Benchmark for MgSiO3 (R-3)

Volume. Calculations give 8.64 Å³/atom with a learned potential, on a structure that the potential relaxed and DFT didn't, by a learned potential, on a structure that it relaxed and DFT didn't. Measurements give 8.75 Å³/atom (diffraction).

Formation energy. Calculations give -3.129 eV/atom with a learned potential, on a structure that the potential relaxed and DFT didn't, by a learned potential, on a structure that it relaxed and DFT didn't. Experiment gives -1486.6 kJ/mol, or -3.0815 eV/atom (formation enthalpy, ilmenite, 298.15 K).